MnFeAl2 in P4/mmm / GGA-PBE / total magnetic moment per atom 0.6 μB/atom; vs expt.: MnFeAl2 (alloy, Pm-3m): saturation moment per atom = 0.4725 μB (5 K, vibrating sample magnetometry)
Fe2CoNi in P2/m / GGA-PBEsol / total magnetic moment per atom 1.8 μB/atom
tetragonal MnFe7N2 in No. 123 / vdW-DF-cx / total magnetic moment per atom 2.0 μB/atom
tetragonal Mn2PtPd5 in No. 123, biaxially strained by -1.6% in the (110) plane / GGA-PBEsol / total magnetic moment per atom 1.1 μB/atom
orthorhombic CaMnSnO4 in No. 74, +3% axial strain in the [100] direction / GGA-PBE / total magnetic moment per atom 0.7 μB/atom
orthorhombic Fe4STe3 in No. 38 / r²SCAN / total magnetic moment per atom 1.2 μB/atom
rhombohedral NiPt in No. 166 / WC / total magnetic moment per atom 0.5 μB/atom; vs expt.: Ni0.5Pt0.5 (alloy, Fm-3m): saturation moment per atom = 0.22 μB (average moment per atom)
BaGdAuSe3 in Cmcm / PBE+U / total magnetic moment per atom 1.2 μB/atom